First-principles data

monoclinic BiGa₂Hf₃Ni₄SbZr [C2]
functional: PBEsol
calculated energy gap: 0.4 eV

monoclinic CoNi₂Pt₃ [C2/m], (010) surface, 8.0 Å thick film
functional: HSE06
calculated energy gap: 0.0 eV

AuCoIn₂Sb₂, (11-20) slab, thickness ≈ 9 Å, indices referred to the ordered cell, Ga substituted for the outermost In
functional: HSE06
calculated energy gap: 0.0 eV

U2Pt2Sn [P4/mbm]
functional: r²SCAN+SOC
calculated energy gap: 0.0 eV
lab value: U2Pt2Sn (P42/mnm): band gap 0 eV (a metal, no gap)

tetragonal Fe₅Si₄W [P4/mmm], (110) surface, 3.8 Å thick film
functional: HSE06
calculated energy gap: 0.0 eV

cubic F₆GaY [Fm-3m], (001) surface, 4.1 Å thick film
functional: HISS
calculated energy gap: 7.4 eV

MgIn5O8 [F-43m]
functional: LDA
calculated energy gap: 0.0 eV

MgCuAgTiS4 [I-4]
functional: PBEsol
calculated energy gap: 1.0 eV

AuCuHfIn, (110) slab, ~9 Å thick, outermost Cu replaced by Zn
functional: HSE06
calculated energy gap: 0.0 eV

Hf3ZrBi2As2 [P3m1]
functional: HISS
calculated energy gap: 0.0 eV

monoclinic Sn₂Te₅ [C2/m]
functional: HSE06
calculated energy gap: 0.9 eV

orthorhombic Rh₂Zr [Pnma], (100) surface, 8.3 Å thick film
functional: HSE06
calculated energy gap: 0.0 eV

Nb2V3W3 [Cmmm]
functional: HSE06
calculated energy gap: 0.0 eV

tetragonal Al₃CoIrRh [P4mm], (110) surface, 6.2 Å thick film
functional: HSE06
calculated energy gap: 0.0 eV

Ni2PtF8 [C2/m], (001) surface, 8.3 Å film
functional: r²SCAN+rVV10
remark: not the ground state
calculated energy gap: 2.1 eV

Sr2MgH6 [P-3m1]
functional: PBE0
calculated energy gap: 4.4 eV